At the HSE06 level, HgCd2ZnSb4 (space group Pc) shows a calculated minimum direct band gap of 0.49 eV, a ρ of 7.20 g/cm3 and a formation energy ΔEcp relative to the most competing phases of 30 meV/atom.

At the HSE06 level, Sc3Ge2SbTe8 (space group Cm) shows a calculated minimum direct band gap of 1.21 eV and a calculated band gap with SOC of 1.12 eV.

According to HSE06, orthorhombic W2Sr3O3N4 (space group #42) has a calculated minimum direct band gap of 3.02 eV.

At the HSE06 level, monoclinic ordered Mg0.75Zn0.25Sb (space group #4) shows a calculated minimum direct band gap of 1.40 eV.

According to r2SCAN+U, orthorhombic sodium copper oxide (Na2CuO2) (space group #71) has a calculated minimum direct band gap of 1.62 eV.

According to HSE06, rhombohedral Ge2Te3 (space group #148) has a calculated minimum direct band gap of 1.30 eV.

At the HSE06 level, monoclinic Ge4O3Se5 (space group #3) shows a calculated minimum direct band gap of 2.52 eV.

At the HSE06 level, orthorhombic TaOBr2 (space group #59) shows a calculated minimum direct band gap of 1.94 eV.

According to r2SCAN, tetragonal Ti2La3Ge2Si2N11 (space group #106) has a calculated minimum direct band gap of 2.99 eV.

At the r2SCAN+U level, monoclinic titanium vanadium oxide (Ti3V2O11) (space group #15) shows a calculated minimum direct band gap of 1.90 eV.

According to HSE06, trigonal Cr2Ni2Ge2O9 (space group #165) has a calculated minimum direct band gap of 4.59 eV, a calculated band gap with SOC of 4.46 eV, a ρ of 5.96 g/cm3 and a formation energy ΔEcp relative to the most competing phases of 48 meV/atom.

At the HSEsol level, orthorhombic ordered Sc0.5Al0.5N (space group #33) shows a calculated minimum direct band gap of 3.92 eV, a ρ of 3.52 g/cm3 and a formation energy ΔEcp relative to the most competing phases of 194 meV/atom.

According to HSE06, rhombohedral yttrium aluminum carbide (Y2Al2C3) (space group #166) has a calculated minimum direct band gap of 0.63 eV.

According to HSE06, tetragonal aluminum molybdenum nitride (Al2MoN4) (space group #122) has a calculated minimum direct band gap of 2.70 eV.

At the HSE06 level, Pd2P3S (space group C2/c) shows a calculated minimum direct band gap of 1.51 eV.

At the HSE06 level, hexagonal rubidium niobium sulfide (RbNbS2) (space group #194) shows a calculated minimum direct band gap of 1.58 eV.

According to HSE06, Zn2TaN3 (space group Cmc21) has a calculated minimum direct band gap of 3.67 eV, a calculated band gap with SOC of 3.58 eV, a ρ of 7.71 g/cm3 and a formation energy ΔEcp relative to the most competing phases of -66 meV/atom. Measurements on Zn2TaN3 (alloy, P63mc) find a band gap of 2.4 eV (film, UV-Vis absorption).

At the r2SCAN level, trigonal SnTi2Al2GeSiO13 (space group #143) shows a calculated minimum direct band gap of 3.52 eV.

At the HSE06 level, trigonal strontium calcium silver arsenide (SrCaAg2As2) (space group #164) shows a calculated minimum direct band gap of 0.38 eV.

According to HSE06, Be2AlPN4 (space group Pc) has a calculated minimum direct band gap of 6.68 eV, a ρ of 3.27 g/cm3 and a formation energy ΔEcp relative to the most competing phases of -5 meV/atom.

At the HSE06 level, rhombohedral gold scandium sulfide (AuScS2) (space group #166) shows a calculated minimum direct band gap of 3.10 eV.

According to r2SCAN, witherite (BaCO3) (space group #62) has a calculated minimum direct band gap of 5.00 eV.

At the HSE06+D3 level, triclinic Se2S4O6F2 (space group #2) shows a calculated minimum direct band gap of 2.37 eV, a ρ of 3.06 g/cm3 and a formation energy ΔEcp relative to the most competing phases of 16 meV/atom.

According to HSE06, MoO3 (space group P63) has a calculated minimum direct band gap of 4.07 eV, a calculated band gap with SOC of 3.72 eV, a ρ of 4.86 g/cm3 and a formation energy ΔEcp relative to the most competing phases of 81 meV/atom. Experimentally, MoO3 (Pnma) has a density of 4.696 g/cm³ (299 K). Experimentally, MoO3 (orthorhombic alpha-MoO3, Pnma) has a smallest direct gap of 3.2 eV (nanostructure, diffuse reflectance spectroscopy) and a band gap of 3.2 eV.